Calculated properties

Ga3PAsSb (Cm, no. 8) was studied in PBE+D3(BJ), where its atomic volume equals 24.0 Å³/atom.
Nb3VCN3 (Pmm2, no. 25) (-1% axial strain in the [010] direction) was studied in DFT-PBE, where its DOS within ~0.2 eV of EF equals 0.547 states/eV per atom, its strain energy per atom equals 1.969 meV per atom and its uniaxial stress σ (positive in tension) equals -5.934 GPa.
Within DFT-PBE, LaMoSb3 (Pbcm, no. 57) is found to have a D_calc of 7.617 g/cm^3, an average nearest-neighbor distance of 2.931 Å, an a-axis lattice constant of 13.40 Å, a lattice parameter b of 6.412 Å, a lattice constant c of 6.089 Å and an average of the 8 shortest interatomic distances from the Mo site of 2.852 Å.
Ti7C3N4 (I4mm, no. 107) ((001) in-plane biaxial strain of +3%) was studied in DFT-PBEsol, where its DOS within ~0.4 eV of EF equals 0.341 states/eV per atom, its strain energy per atom equals 31.82 meV per atom and its mean in-plane stress σ∥ (positive = tensile) equals 16.71 GPa.
Rh3AgB4 (Pmm2) (+1.5% uniaxial strain along [001]) was studied in AM05, where its DOS within ~0.2 eV of EF equals 0.621 states/eV per atom.
Within DFT-PBEsol, SnSiC2 (P63mc, no. 186) is found to have a B0 of 170 GPa.
AlBNSb (P-6m2, no. 187) was studied in PBE+D3(BJ), where its E_form equals 0.33 eV atom⁻¹.
ScMo2Cr (P2/m, no. 10) was studied in DFT-PBEsol, where its atomic volume equals 15.2 Å³/atom.
Within DFT-PBEsol, Ga2Al2N3Sb (Pm) is found to have an E_form of -0.34 eV atom⁻¹.
InGaSe3 (P63/mmc, no. 194) was studied in PET-OMat-S (machine-learned potential), where its elastic stiffness coefficient c44 equals 22.90 GPa, its Poisson's ratio νH in the Hill approximation equals 0.366, its longitudinal sound velocity vl (polycrystalline) equals 3.670 km/s, its S-wave velocity of the polycrystalline material equals 1.688 km/s and its θD from elastic constants equals 191.4 K.
Within MACE-MPA-0 (machine-learned potential), CaSrTa2O6 (P4/mmm) is found to have an atomic volume of 13.2 Å³/atom.
Within DFT-PBEsol, t-Te (-1.5% axial strain in the [11-20] direction) is found to have an a-axis lattice constant of 4.310 Å, a lattice constant c of 5.987 Å, a D_calc of 6.665 g/cm^3, an average nearest-neighbor distance of 2.912 Å, a smallest first-neighbour distance of tellurium of 2.910 Å and a maximum first-shell bond length around tellurium of 2.916 Å. Experimentally, unstrained Te (hexagonal (trigonal symmetry), P3121) has a density of 6.24 g/cm³ (298 K). Experimentally, unstrained Te (hexagonal, P3121) has a = 4.457, c = 5.927 Å.
Within PBE0@PBE, GeO2 (P3221, no. 154) (9 GPa) is found to have a calculated energy band gap of 5.98 eV. In experiments on GeO2 (hexagonal, quartz type, P3121) at ambient pressure, the band gap is 6.6 eV.
LiBiO2 (P4mm, no. 99) was studied in HSE06@PBE (remark: doubtful: the step to a band edge, which was taken from another method's bands, may not hold here), where its calculated energy band gap equals 2.00 eV.
GeSi5N8 (Pm, no. 6) ((001) in-plane biaxial strain of -1.5%) was studied in GFN1-xTB (tight binding), where its calculated direct gap Eg,dir equals 4.190 eV.
In5AlP6 (Pm, no. 6) ((001) in-plane biaxial strain of -2%) was studied in PET-MAD-S 1.6+D3(BJ) (machine-learned potential), where its atomic volume equals 23.7 Å³/atom.
Within PET-MAD-S 1.6 (machine-learned potential), Pt6Au5Zn (P-6m2, no. 187) is found to have an atomic volume of 16.2 Å³/atom.
TeGeO4 (Cmmm, no. 65) was studied in DFT-PBEsol, where its lowest Γ-point phonon frequency excluding acoustic modes (imaginary reported as negative) equals 70.10 cm^-1.
Within DFT-PBEsol, BaCaNb2O6 (Fm-3m, no. 225) (in the unit cell of BaSrNb2O6) is found to have a Poisson's ratio νH in the Hill approximation of 0.301, a longitudinal sound velocity vl (polycrystalline) of 7.113 km/s, a S-wave velocity of the polycrystalline material of 3.797 km/s and a θD from elastic constants of 533.2 K.
Within MACE-MPA-0 (machine-learned potential), rhombohedral BiFeO3 (remark: not the ground state) is found to have an atomic volume of 13.1 Å³/atom. Experimentally, it has a volume of 12.40 Å³/atom (10 K, diffraction).
HfTe2 (P-3m1, no. 164) ((0001) in-plane biaxial strain of +2%) was studied in PBE+D3(BJ), where its strain perpendicular to the (0001) plane equals -0.895 %.
Within PET-OMat-S (machine-learned potential), CuMg (Pm-3m, no. 221) is found to have an atomic volume of 15.5 Å³/atom.
Within DFT-PBEsol, K2SbNbO6 (P4/mmm, no. 123) is found to have a me* of 0.23 m_0.
MgZnS2 (P3m1) was studied in DFT (r2SCAN), where its calculated energy band gap equals 2.94 eV.